cubic SrTiO3 in Pm-3m, pressure: 2 GPa
functional: MACE-MPA-0+D3(BJ) (machine-learned potential)
volume: 11.9 Å³ per atom
experimental value: SrTiO3 (Pm-3m) at ambient pressure: volume 11.91 Å³/atom (diffraction)

orthorhombic TiSn3O8 in C222
functional: DFT-PBEsol
volume: 13.6 Å³ per atom

trigonal VMoN2 in P3m1
functional: DFT-r2SCAN
volume: 9.3 Å³ per atom

monoclinic ordered Sn0.5Ge0.5Te in Cm, biaxial ε∥ = -0.5%, (100) plane
functional: DFT (LDA)
volume: 27.8 Å³ per atom

rhombohedral Zn2TiSnO6 in R3
functional: DFT-PBEsol
volume: 10.9 Å³ per atom

In6PAs4Sb in R3, -0.5% uniaxial strain along [1-100]
functional: DFT-PBE
volume: 30.0 Å³ per atom

hexagonal Sc2GaN3 in P6_3/mmc
functional: PET-MAD-S 1.6 (machine-learned potential)
volume: 12.6 Å³ per atom

monoclinic Ag2PdSn in Pm
functional: SevenNet-0 (machine-learned potential)
volume: 18.4 Å³ per atom

trigonal In3GaSe3S in P3m1, biaxial ε∥ = -0.5%, (0001) plane
functional: PET-OMAD-S+D3(BJ) (machine-learned potential)
volume: 25.4 Å³ per atom

tetragonal Lu2PdGa8 in P4/mmm
functional: DFT-PBE
volume: 18.6 Å³ per atom

cubic Laves phase YFe2, biaxial ε∥ = -3%, (111) plane
functional: CHGNet 0.3.0 (machine-learned potential)
volume: 15.6 Å³ per atom

orthorhombic Ti4AgCu3 in Amm2, biaxial ε∥ = +1%, (001) plane
functional: PET-MAD-S 1.6 (machine-learned potential)
volume: 15.0 Å³ per atom

orthorhombic Sn3SSe2 in Immm
functional: DFT-PBE
volume: 26.8 Å³ per atom

rhombohedral Ag2Ge2O3 in R-3m, pressure: 4.5 GPa
functional: DFT-PBEsol
volume: 13.6 Å³ per atom

Sc3GaN4 in R-3m, +0.75% uniaxial strain along [11-20]
functional: PET-OMat-S+D3(BJ) (machine-learned potential)
volume: 10.9 Å³ per atom

tetragonal SrAgOF in P4/nmm, pressure: 8 GPa
functional: WC
volume: 14.1 Å³ per atom

MgZn4O5 in C2/m, -1% biaxial strain in the (001) plane
functional: DFT-PBEsol
volume: 9.5 Å³ per atom

orthorhombic NaMgHBr2 in Pmmm
functional: DFT-PBE
volume: 22.1 Å³ per atom

tetragonal In2GaAs3 in I-4m2
functional: DFT (LDA)
volume: 25.6 Å³ per atom

polarite (BiPd)
functional: MACE-MPA-0 (machine-learned potential)
volume: 21.9 Å³ per atom
experimental value: volume 20.90 Å³/atom (diffraction)

trigonal ordered WSe1.5Te0.5 in P3m1
functional: optB88-vdW
volume: 22.8 Å³ per atom

tetragonal Zr2PtNi in P4/mmm
functional: WC
volume: 17.1 Å³ per atom

tetragonal SnWO5 in I4mm, pressure: 3 GPa
functional: BLYP
volume: 19.3 Å³ per atom

zinc-blende PbTe
functional: PET-OMAD-S (machine-learned potential)
volume: 46.6 Å³ per atom
experimental value: PbTe (Fm-3m): volume 29.18 Å³/atom (diffraction)